- trigonal GaAl₂P₃ (P3m1): PET-OMAD-S (machine-learned potential) volume 20 Å³ per atom
- indium monosulfide, 2D sheet, biaxial in-plane strain ε = +1.5%: PBE energy relative to the unstrained cell 3.052 meV/atom, mean in-plane stress, positive in tension 1.053 N/m
- RuCu2Al6 (I4/mmm): MACE-MPA-0 (machine-learned potential) elastic constant C44 51.67 GPa, Poisson's ratio (Hill average) 0.321, longitudinal speed of sound in a polycrystal 5.879 km/s, transverse speed of sound in a polycrystal 3.016 km/s, elastic Debye temperature 395.0 K
- PdNi3Ge2Si2 (Pm), +1.5% biaxial strain in the (010) plane: PBE density of states within about 0.2 eV of the Fermi level 0.320 states/eV per atom, energy relative to the unstrained cell 2.143 meV/atom, mean in-plane stress, positive in tension 1.172 GPa
- NbZrGeO6 (P3m1): MACE-MPA-0 (machine-learned potential) volume 12 Å³ per atom
- CsCl-type cesium iodide, (110) in-plane biaxial strain of -2.4%: PBE (remark: without LO-TO splitting) highest zone-center phonon frequency 60 cm⁻¹ [measured: unstrained CsI (Pm-3m): highest zone-centre phonon = 63.71 cm⁻¹ (measured phonon dispersion)]
- Ti3Zn (Pm-3m): PBEsol formation energy -0.1 eV per atom
- cubic NaK₃S₂ (Fd3̄m): MACE-MPA-0 (machine-learned potential) lowest optical phonon at the zone centre (negative if imaginary) -117.6 cm⁻¹
- Rh2CdSn (Fm-3m): PBE density of states within about 0.2 eV of the Fermi level 0.613 states/eV per atom, mean Fermi velocity 3.663 10⁵ m/s
- TaNb2VO10 (Pm), +2.4% uniaxial strain along [010]: PBE calculated band gap 1.4 eV
- tetragonal MgAg₂SiS₄ (I4̄2m): PBEsol density 3.901 g/cm³, mean distance to the nearest neighbour 2.272 Å
- orthorhombic InAl₃As₃Sb (Ima2): SevenNet-0 (machine-learned potential) shear modulus (Hill average) 22.86 GPa, Young's modulus (Hill average) 60.22 GPa, Poisson's ratio (Hill average) 0.317, Vickers hardness (empirical estimate) 3.452 GPa, longitudinal speed of sound in a polycrystal 4.483 km/s, transverse speed of sound in a polycrystal 2.319 km/s
- orthorhombic TiTaCo₂Al₈ (Imm2), (001) in-plane biaxial strain of +3%: PBEsol longest distance from Ti to its first shell of neighbours 3.047 Å, strain normal to the (001) plane -2.408 %
- MoP (P63/mmc), started as P63/mmc: WC volume 14 Å³ per atom [measured: MoP (P-6m2): volume = 14.35 Å³/atom (diffraction)]
- YScTa2O8 (P2): PBEsol shortest distance from Sc to its first shell of neighbours 2.103 Å, longest distance from Sc to its first shell of neighbours 2.189 Å
- rhombohedral InAlO₃ (R32), (101̄0) in-plane biaxial strain of -1.2%: HSE06@PBE calculated smallest direct gap 4.310 eV
- orthorhombic Na₉Ga₄ (Cmcm): PBEsol formation energy 0.0 eV per atom
- Ag2CuIn (Pmm2): PBEsol (remark: without LO-TO splitting) highest zone-center phonon frequency 186 cm⁻¹
- Ga4TeSeS2 (P3m1): PET-OMAD-S+D3(BJ) (machine-learned potential) volume 23 Å³ per atom
- MnFeB8 (C2/m), on the lattice of MoFeB8: PBE+rVV10L density of states within about 0.2 eV of the Fermi level 0.177 states/eV per atom, spin polarisation near the Fermi level -10.46 %, largest spin moment on one atom 0.598 μB
- rock-salt aluminum nitride, (111) in-plane biaxial strain of -2%: PBE energy relative to the unstrained cell 15.38 meV/atom, mean in-plane stress, positive in tension -15.25 GPa
- trigonal Ag₂CuBr₃ (P3̄m1): PBE+D3(BJ) (remark: doubtful: the cell is unstable against strain in DFT) elastic constant C44 17.17 GPa, Poisson's ratio (Hill average) 0.430, longitudinal speed of sound in a polycrystal 3.031 km/s, transverse speed of sound in a polycrystal 1.060 km/s, elastic Debye temperature 128.0 K
- monoclinic Cd₃ZnS₄ (Cm), +2.4% strain along the [100] axis, no transverse cell relaxation: optB88-vdW hole mass (harmonic mean over directions) 0.340 m_e, energy relative to the unstrained cell 3.781 meV/atom, uniaxial stress, positive in tension 2.063 GPa
- monoclinic NbWMo₂S₈ (Cm), P = 4.5 GPa: PBE+D3(BJ) volume 16 Å³ per atom